| crystal | symmetry | system | experiment | theory | remark | result |
|---|---|---|---|---|---|---|
| Pt5AlSn | P4/mmm | neutral Sn on the Pt site (11-fold site), 28-atom supercell | - | LDA | - | near-Fermi-level density of states (DOS, window half-width ≈ 0.4 eV) 0.269 states/eV per atom |
| Hf2WCr3 | R-3m | - | - | BEEF-vdW | - | near-Fermi-level density of states (DOS, window half-width ≈ 0.4 eV) 0.697 states/eV per atom |
| (11-20) CaAlSiH surface | P3m1 | 4.1 Å slab | - | HSE12 | - | E_vac − E_VBM 4.2 eV |
| TaNb7N8 | P-6m2 | - | - | r²SCAN | - | formation enthalpy -1.3 eV per atom |
| TiAl7 | Fm-3m | neutral Al vacancy defect (next to 12 Al), 32-atom supercell | - | TASK | - | near-Fermi-level density of states (DOS, window half-width ≈ 0.4 eV) 0.507 states/eV per atom |
| Ti3VAl2C2 | P-3m1 | - | - | rev-vdW-DF2 | doubtful: it includes the strain energy of another functional's geometry | formation enthalpy -0.7 eV per atom |
| IrAl5 | I4/mcm | neutral Kr interstitial defect, 24-atom supercell | - | HSEsol | - | near-Fermi-level density of states (DOS, window half-width ≈ 0.4 eV) 0.202 states/eV per atom |
| Na3Ba2SrAsSb2 | Amm2 | - | - | WC | - | me* 0.15 m_0 |
| SiC | P3m1 | Co substituting for Si (site 4 of 5), 1 in 20 | - | GGA-PBEsol | doubtful | total spin moment ms of the cell 0.125 μB; maximum site-projected spin moment 0.089 μB |
| Ag6SiSO8 | I4_1/amd | Ru incorporated on the Ag sublattice (4-fold site), sublattice concentration 1/12 | - | r²SCAN | - | a 6.878 Å; unit cell dimension c 18.35 Å; doped-site bond distance d_avg, averaged over the 4 nearest neighbours 2.341 Å; per-atom volume change ΔV/V0 0.025 % |
| MgS2C2O6F6 | R-3 | 2D slab, 1-layer-thick film | - | TASK | - | E_vac − E_VBM 8.6 eV |
| (11-20) BaCa2Br6 surface | P-31m | 11.0 Å slab | - | PET-OMat-S (machine-learned potential) | - | surface energy per unit area 0.2 J/m2 |
| LiCuAl2Se4 | I-42m | neutral Li vacancy defect, 32-atom cell, chemical potentials of the pure elements | - | WC | doubtful: it includes the strain energy of another functional's geometry | formation energy E_f 2.4 eV |
| TaReSi | P31m | neutral Si vacancy defect (9-fold site), 27-atom cell, chemical potentials of the pure elements | - | r²SCAN | - | formation energy E_f 1.5 eV |
| MnFe3Co4Ni8 | Pmm2 | - | - | HSE06 | doubtful: the cell isn't fully relaxed | formation enthalpy -0.2 eV per atom |
| MgPb7Se8 | P-1 | neutral Pb on the Se site (site 3 of 4), 32-atom supercell | - | r²SCAN | - | mean outward relaxation of the nearest neighbours around the defect 0.115 Å; greatest distance moved by any host atom 0.292 Å |
| SrAuBi2 | P4/nmm | (100) surface, 9.5 Å film | - | GGA-PBEsol | - | near-Fermi-level density of states (DOS, window half-width ≈ 0.2 eV) 0.491 states/eV per atom |
| Ca2GaBi4 | I4/mmm | neutral Ca on the Bi site, 28-atom supercell | - | HSE06 | - | near-Fermi-level density of states (DOS, window half-width ≈ 0.4 eV) 0.323 states/eV per atom |
| Hf3GeO8 | P2/m | neutral Hf vacancy (site 2 of 2), 24-atom cell, from the pure elements | - | r²SCAN | - | formation energy E_f 17.8 eV |
| Pd7Au2 | C2/m | - | - | optPBE-vdW | - | near-Fermi-level density of states (DOS, window half-width ≈ 0.4 eV) 1.597 states/eV per atom |
| (010) Sc3AsSe2 surface | C2/m | 17.2 Å slab | - | GGA-PBEsol | - | near-Fermi-level density of states (DOS, window half-width ≈ 0.2 eV) 0.534 states/eV per atom |
| HgGeS | P3m1 | (11-20) surface, 7.1 Å film | - | r²SCAN | - | E_vac − E_VBM 5.5 eV |
| AlB2-type titanium diboride | - | Cl incorporated on the B sublattice, sublattice concentration 1/16 | - | HSE06 | doubtful: it includes the strain energy of another functional's geometry | substitution energy E_sub 9.6 eV |
| pyrite-type magnesium dioxide | - | - | MgO2 (Pa-3): optical gap 4.41 eV (nanostructure, UV-Vis absorption) | HSE06 | - | calculated largest Eg near the Fermi energy 6.300 eV; calculated gap between the highest occupied and lowest unoccupied levels 6.300 eV |
| Ti5Ge2Sb | I4/mcm | neutral Sb vacancy defect, 32-atom supercell | - | GGA-PBEsol | - | near-Fermi-level density of states (DOS, window half-width ≈ 0.4 eV) 1.135 states/eV per atom |
| La5Ag4Al | P4/mmm | Tl incorporated on the Al sublattice, sublattice concentration 1/4 | - | PET-OMAD-S (machine-learned potential) | - | substitution energy E_sub -0.2 eV |
| (100) Mn5Ge surface | Cmmm | 3.7 Å slab | - | optB86b-vdW+SOC | doubtful: it includes the strain energy of another functional's geometry | surface energy per unit area 2.7 J/m2 |
| W6P5N | P-62m | - | - | r²SCAN | - | atomic volume 14 Å3/atom |
| Ti5Ir6Zn | C2/m | neutral Zn on the Ti site (site 3 of 3), 24-atom supercell | - | optPBE-vdW | - | near-Fermi-level density of states (DOS, window half-width ≈ 0.4 eV) 0.576 states/eV per atom |
| La7BiSb2N2 | I4/mmm | - | - | PET-OMAD-S (machine-learned potential) | - | formation enthalpy -1.1 eV per atom |
| (100) Zr2TaSi2 surface | P4/mbm | 17.1 Å slab | - | LDA (VWN) | - | near-Fermi-level density of states (DOS, window half-width ≈ 0.2 eV) 0.721 states/eV per atom |
| LaYNi2Ge4 | C2 | As substituting for Ge (site 1 of 4), 1 in 16 | - | HSE06 | - | substitution energy E_sub -0.3 eV |